Calculated properties

CsCl-type IrGa (Pm-3m) was studied in SCAN (remark: doubtful: it includes the strain energy of another functional's geometry), where its relative energy E_rel (reference: Pnma structure) equals -76.78 meV per atom.

NpBi2 (Cmce) was studied in PBEsol+SOC, where its near-Fermi-level density of states (DOS, window half-width ≈ 0.4 eV) equals 2.022 states/eV per atom, its largest local magnetic moment (spin contribution) equals 3.389 μB and its max. abs. orbital moment on a single atom equals 3.668 μB.

Hf2InN (P6_3/mmc) was studied in SevenNet-0 (machine-learned potential), where its elastic stiffness coefficient c44 equals 38.15 GPa, its ν_VRH equals 0.367, its longitudinal sound speed in the polycrystalline material equals 4.192 km s⁻¹, its v_t (polycrystal) equals 1.923 km s⁻¹ and its elastic Debye temperature θ_D equals 250.7 K.

Within r2SCAN, Cs2K2Zn4Sb3P (Cm) (uniaxial strain ∥ [001]: +1.6%) is found to have a V/N of 32.3 Å³/atom.

Within r2SCAN, zinc sulphide (ZnS) (P6_3/mmc) is found to have a D_calc of 4.930 g/cm^3, an avg. NN distance r_NN of 2.541 angstrom, a lattice constant a of 3.592 angstrom, a c of 5.875 angstrom and a shortest Zn nearest-neighbor distance of 2.541 angstrom. Experiment gives ZnS (phase not stated) a density of 4.079 g/cm³ (300 K).

Within PET-OMat-S (machine-learned potential), BaFe2Se4 (I4/m) (remark: not the ground state) is found to have a V/N of 25.1 Å³/atom.

Within vdW-DF-cx, chalcopyrite-type CuPN2 (+1.6% isotropic strain within the (100) plane) is found to have a computed minimum vertical band gap of 1.989 eV.

Within r2SCAN, Cs2MnF6 (P-3m1) (-2% biaxial strain in the (0001) plane) (remark: doubtful) is found to have a m_h* (harmonic average over directions) of 7.842 m_e.

keatite (SiO2) (P43212) (-1.5% uniaxial strain along [110]) was studied in PBEsol, where its average transverse strain equals 1.026 %.

Ca3In4O9 (R32) was studied in PBEsol, where its heat of formation equals -2.11 eV per atom.

Within HSE06, Ta2CoIrSi2 (P-4m2) is found to have a computed minimum vertical band gap of 1.766 eV.

Within PBEsol, KPN5O2 (P2_1/c) is found to have a D_calc of 1.984 g/cm^3, an avg. NN distance r_NN of 1.483 angstrom, a lattice constant a of 5.110 angstrom, a lattice parameter b of 13.95 angstrom, a c of 8.314 angstrom and a conventional-cell β of 103.5 deg.

Cd3Sn2SeTe4 (R3m) was studied in r2SCAN (remark: doubtful: the cell's symmetry or starting geometry may have kept it from a lower structure), where its computed E_gap equals 0.00 eV.

Within PET-OMat-S (machine-learned potential), Ta4V6GaSi (P-3m1) is found to have a lowest zone-centre optic mode frequency (negative when imaginary) of 86.84 cm-1.

Within r2SCAN+rVV10, C7H9N (Fdd2) is found to have a V/N of 8.9 Å³/atom. Experiment gives it a volume of 9.48 Å³/atom (120 K, diffraction).

CoAl6 (R-3m) (spins alternating (0001) planes) was studied in MS-PBEl, where its total magnetic moment per atom equals 0.00 Bohr magnetons per atom.

Pb2SeS3 (Pma2) was studied in revPBE0 (remark: doubtful: it includes the strain energy of another functional's geometry), where its energy relative to the ordered Fmm2 structure equals -0.444 meV per atom.

Within TASK, AgLuTe2 (R-3m) is found to have a computed E_gap of 1.77 eV.

KNa4I5 (Immm) was studied in PBEsol, where its V/N equals 34.9 Å³/atom.

NaNCO (R3m) was studied in WC, where its computed E_gap equals 4.56 eV.

Ti3MoCo2 (P-3m1) was studied in MACE-MPA-0 (machine-learned potential), where its heat of formation equals -0.32 eV per atom.

CeNiCd (P-62m) was studied in HSE12s, where its computed E_gap equals 0.00 eV.

Within PET-OMat-S (machine-learned potential), WPtCu (I4mm) is found to have a lowest zone-centre optic mode frequency (negative when imaginary) of 138.9 cm-1.

Within r2SCAN, PdPt4Ni3 (I4/mmm) is found to have a total magnetic moment per atom of 0.59 Bohr magnetons per atom.

Within PET-OMAD-S (machine-learned potential), PtAuPb2 (Pmma) (remark: without LO-TO splitting) is found to have a highest optical phonon frequency at Γ of 159 cm-1.

1T-niobium ditelluride was studied in optB88-vdW, where its V/N equals 28.7 Å³/atom. When NbTe2 (C2/m) is measured, the volume is 26.20 Å³/atom (diffraction).

Within HSE06, CrCo2 (Cmcm) (+2% biaxial strain in the (001) plane) is found to have a near-Fermi-level density of states (DOS, window half-width ≈ 0.2 eV) of 0.614 states/eV per atom, a strain energy of 14.46 meV per atom and a mean biaxial stress (tension positive) of 10.93 GPa.

ScAsTe (P4/nmm) was studied in r2SCAN, where its near-Fermi-level density of states (DOS, window half-width ≈ 0.2 eV) equals 0.350 states/eV per atom, its VRH shear modulus G equals 38.69 GPa, its Young's modulus (Voigt–Reuss–Hill average) equals 98.14 GPa, its elastic stiffness coefficient c11 equals 144.1 GPa, its elastic stiffness coefficient c12 equals 61.99 GPa and its elastic stiffness coefficient c13 equals 45.75 GPa.

Within r2SCAN+rVV10, C2H6Hg (P2_1/c) (P = 1.5 GPa) is found to have a V/N of 9.3 Å³/atom.

Within r2SCAN, dipotassium tellurate (K2TeO4) (I4/mmm) is found to have a bulk modulus K of 78 GPa.

PdAuAl2 (Fm-3m) was studied in r2SCAN+rVV10 (remark: doubtful: it includes the strain energy of another functional's geometry), where its relative energy E_rel (reference: P-3m1 structure) equals -115.5 meV per atom.

Within HSE06, Yb6O6SeS2 (P-31m) (remark: 4f levels left out) is found to have a computed minimum vertical band gap of 3.795 eV.